Computed values

crystal & symmetry & case & experiment & theory & remark & volume [Å³/atom] \\
\hline
TaS2 & R-3m & -1.5% biaxial strain in the (0001) plane & unstrained TaS2 (Fmm2): volume = 35.06 Å³/atom (diffraction) & PBE+D3(BJ) & - & 18 \\
AuCuSn$_2$ & P$\bar{3}$m1 & - & - & SevenNet-0 (machine-learned potential) & - & 21 \\
Ag$_6$IrRh & P$\bar{6}$m2 & - & - & PET-OMAD-S (machine-learned potential) & - & 16 \\
ordered FeGe$_{0.25}$Si$_{0.75}$ & R3 & (0001) plane strained biaxially by +3% & - & PET-OMat-S (machine-learned potential) & - & 12 \\
PbHgTe2 & R3m & - & - & r²SCAN+D3(BJ) & - & 38 \\
ZrNbCN & R3m & +1% biaxial strain in the (0001) plane & - & PET-OMat-S (machine-learned potential) & - & 12 \\
B$_3$In$_2$PSb$_4$ & R3m & - & - & GGA-PBE & - & 22 \\
As$_2$CrFe & P$\bar{3}$m1 & (0001) plane strained biaxially by +1% & - & MACE-MPA-0 (machine-learned potential) & doubtful: it relaxed to a cell whose proportions differ from the given one's by over 8% & 15 \\
brownmillerite In$_2$O$_5$Sr$_2$ & Ima2 & uniaxially strained by -2% along [001] & unstrained In2O5Sr2 (Ima2): volume = 15.46 Å³/atom (diffraction) & GGA-PBE & - & 16 \\
BiCu$_3$S$_3$ & R$\bar{3}$ & - & BiCu3S3 (P212121): volume = 19.26 Å³/atom (diffraction) & MACE-MPA-0 (machine-learned potential) & - & 19 \\
O$_2$Si & I4/mmm & - & O2Si (P3221): volume = 12.55 Å³/atom (diffraction) & SevenNet-0 (machine-learned potential) & - & 18 \\
CGe$_2$Si & Cm & - & - & r2SCAN meta-GGA & - & 16 \\
dolomite-type BaB2TiO6 & R-3 & +3% uniaxial strain along [0001] & unstrained BaB2TiO6 (R-3): volume = 11.92 Å³/atom (diffraction) & SevenNet-0 (machine-learned potential) & - & 13 \\
ordered Mg$_{0.5}$Zn$_{0.5}$S$_{0.5}$Se$_{0.5}$ & R3m & - & - & PET-OMAD-S (machine-learned potential) & - & 23 \\
HfO$_4$Si & I4$_1$/amd & - & volume = 10.73 Å³/atom (diffraction) & PW91 & - & 11 \\
Hf$_2$KO$_6$Y & I$\bar{4}$2m & - & - & MACE-MPA-0+D3(BJ) (machine-learned potential) & - & 13 \\